Calculated properties

compound  symmetry  case  theory  remark  result  experiment
lithium gallate  P4/mmm, No. 123  -  LAK  -  mean atomic volume 8.5 A^3/atom  LiGaO2 (Pna21): volume = 10.75 Å³/atom (diffraction)
AlVC₂ (aluminum vanadium carbide)  P3m1, No. 156  +1% biaxial strain in the (0001) plane  GGA-PBEsol  -  cell parameter a 3.431 Å; unit-cell parameter c 8.319 Å; calculated density 3.991 g cm⁻³; mean nearest-neighbor separation 1.988 Å; shortest V nearest-neighbour distance 1.973 Å; longest center-to-vertex distance in the V coordination polyhedron 2.032 Å  -
PrNi₂Si₂ (praseodymium nickel silicide)  I4/mmm, No. 139  -  RPBE+U  doubtful: the cell isn't fully relaxed  mean atomic volume 15.6 A^3/atom  volume = 15.77 Å³/atom (diffraction)
CrMnSe2  P-3m1  at 10 GPa  GGA-PBE  not the ground state  mean atomic volume 16.4 A^3/atom  -
Al1 As1 B1 N1  P3m1, No. 156  on the lattice of AlBNP  rev-vdW-DF2  -  DOS near EF (about ±0.2 eV) 0.172 states/eV per atom  -
Ge1 Si1  P3m1, No. 156  -  Tersoff (force field)  -  isotropic shear modulus μ (Hill approximation) 55.84 GPa; E_VRH 137.8 GPa; C11 165.7 GPa; C12 53.24 GPa; C13 40.32 GPa; C33 176.6 GPa  -
Rb₃TaO₈ (rubidium tantalum oxide)  I4̄2m, No. 121  on the lattice of Cs3TaO8  HSE06@PBE  -  calculated energy band gap 5.31 eV  -
cubic SZO  -  -  PET-OMAD-S (machine-learned potential)  -  isotropic shear modulus μ (Hill approximation) 89.02 GPa; E_VRH 224.6 GPa; C11 327.9 GPa; C12 71.79 GPa; C44 69.55 GPa; νH 0.262  SrZrO3 (Pnma): Poisson's ratio = 0.25; SrZrO3 (perovskite, Pnma): Young's modulus = 170 GPa